First-principles data

InGa3SeS3 (P3m1) was studied in MACE-MPA-0+D3(BJ) (machine-learned potential), where its V/N equals 24 Å³ per atom.
Within DFT-PBEsol, In4AsN3 (P-43m) is found to have a V/N of 18 Å³ per atom.
Within DFT-PBE, Al$_{3}$P$_{2}$As (Imm2) is found to have a V/N of 22 Å³ per atom.
Within GFN1-xTB (tight binding), InGaP$_{2}$ (Cm) is found to have a V/N of 24 Å³ per atom.
Within PBEsol+D3, wurtzite MgS (P6$_{3}$mc) is found to have a V/N of 23 Å³ per atom. As measured, MgS (Fm-3m) has a volume of 17.61 Å³/atom (diffraction).
Within DFT (r2SCAN), β-Sn$_{3}$N$_{4}$ is found to have a V/N of 17 Å³ per atom.
Sc$_{3}$In$_{2}$N$_{5}$ (C2/m) was studied in DFT (r2SCAN), where its V/N equals 12 Å³ per atom.
Within rev-vdW-DF2, graphite (C) (P6$_{3}$/mmc) is found to have a V/N of 9 Å³ per atom. In experiments on C (P63/mmc), the volume is 8.82 Å³/atom (diffraction).